Calculated properties

With PBE+D3, we obtain for La6ZnSiC2 [P4/mmm] a V/N of 27.2 Å3/atom. In experiments on MnZn (Pm-3m), the volume is 14.47 Å³/atom (diffraction). With MS2, we obtain for MnZn [Pm-3m] a V/N of 12.8 Å3/atom. Experimentally, CaTl (Pm-3m) has a volume of 28.47 Å³/atom (diffraction). Calculations on CsCl-type CaTl [Pm-3m] with DFT (LDA) yield a V/N of 26.5 Å3/atom. Calculations on ordered Hf0.5Zr0.25Ti0.25O2 [C222] with DFT-r2SCAN yield a V/N of 13.4 Å3/atom. When unstrained Ta2O5 (Pmmm) is measured, the volume is 12.73 Å³/atom (diffraction). Calculations on Ta2O5 (tantala) [Pmm2] (-0.8% uniaxial strain along [010]) with PET-OMat-S+D3(BJ) (machine-learned potential) yield a V/N of 12.5 Å3/atom. Experiment gives Sn (I41/amd) a volume of 27.06 Å³/atom (298 K, diffraction). With GFN1-xTB (tight binding), we obtain for hexagonal diamond Sn [P63/mmc] a V/N of 34.5 Å3/atom. Calculations on CaCdSb [P-62m] with DFT (LDA) yield a V/N of 25.7 Å3/atom. Calculations on Cd3SSe2 [Immm] with DFT-r2SCAN yield a V/N of 22.2 Å3/atom. In the lab, Ca2TiSiO6 (Fm-3m) shows a volume of 10.17 Å³/atom (diffraction). Calculations on Ca2TiSiO6 [P4/mmm] with LAK yield a V/N of 10.5 Å3/atom. Calculations on ordered In0.5Ga0.5N [P3m1] with DFT-PBEsol yield a V/N of 13.4 Å3/atom. Calculations on SnGeSi2O8 [Pmmm] with MACE-MPA-0 (machine-learned potential) yield a V/N of 9.6 Å3/atom. In experiments on PdPb2 (I4/mcm) at ambient pressure, the volume is 22.95 Å³/atom (diffraction). With DFT-PBEsol, we obtain for PdPb2 [I4/mcm] (at 0.5 GPa) a V/N of 22.8 Å3/atom. Calculations on LaHfNO2 [Pmma] with DFT-PBEsol yield a V/N of 13.9 Å3/atom. With SevenNet-l3i5 (machine-learned potential), we obtain for RbLaRu2O6 [P4/mmm] a V/N of 12.9 Å3/atom. Measurements on Zn3P2 (P42/nmc) find a volume of 18.59 Å³/atom (diffraction). With PET-OMAD-S (machine-learned potential), we obtain for Zn3P2 (zinc phosphide) [Pn-3m] a V/N of 17.7 Å3/atom. Calculations on ordered In0.5Ga0.25Al0.25As [Pmm2] (+1% biaxial strain in the (100) plane) with PET-OMat-S (machine-learned potential) yield a V/N of 26.9 Å3/atom.